Computed values

Compound & Space group & Functional & Mean atomic volume [A^3/atom] & experiment \\
\hline
Pr$_5$Si$_4$ & No. 92 & r²SCAN & 27.1 & volume = 25.97 Å³/atom (diffraction) \\
WMoMn$_4$ & No. 216 & r²SCAN & 13.5 & - \\
Lu$_4$Sc$_2$C$_3$S$_3$ & No. 15 & r²SCAN & 16.8 & - \\
Chevrel-phase NdMo$_6$Se$_8$ & - & r²SCAN & 21.0 & - \\
MoBe12 & I4/mmm & r²SCAN & 8.4 & - \\
Ti$_2$FeRh & No. 123 & r²SCAN & 14.0 & - \\
Ti$_2$Mo$_3$Si$_3$ & No. 72 & r²SCAN & 14.5 & - \\
Au4Sn2GeBi & I4/mmm & r²SCAN & 22.8 & - \\
Y$_5$PtSe$_4$ & No. 139 & r²SCAN & 24.2 & - \\
Ti6RhBi2 & P-62m & r²SCAN & 18.9 & - \\
Sr$_4$MgRh$_3$O$_{12}$ & No. 229 & r²SCAN & 12.2 & - \\
HfNb$_5$C$_6$ & No. 12 & r²SCAN & 11.4 & - \\
CsCoPuCl₆ & No. 5 & r2SCAN+U & 34.6 & - \\
La2Mg6Ag & C2/m & r²SCAN & 26.0 & - \\
scheelite-type KOsO$_4$ & - & r²SCAN & 17.0 & - \\
HfAg$_3$Zn$_{12}$ & No. 123 & r²SCAN & 15.1 & - \\
AcCuUS5 & C2/c & r2SCAN+rVV10 & 24.2 & - \\
La3Rh3Te4 & I-43d & r²SCAN & 24.8 & - \\
CaIr2Ge4 & Pnma & r²SCAN & 17.2 & - \\
Ca2Rh5AlP2 & P4/mbm & r²SCAN & 15.7 & - \\
BiAuO$_2$ & No. 166 & r²SCAN & 18.4 & - \\
Na2TlGaSe4 & I-42m & r2SCAN+rVV10 & 24.1 & - \\
NiInTeO6 & P42nm & r2SCAN+U & 11.4 & - \\
LuIrSn & No. 189 & r²SCAN & 20.2 & - \\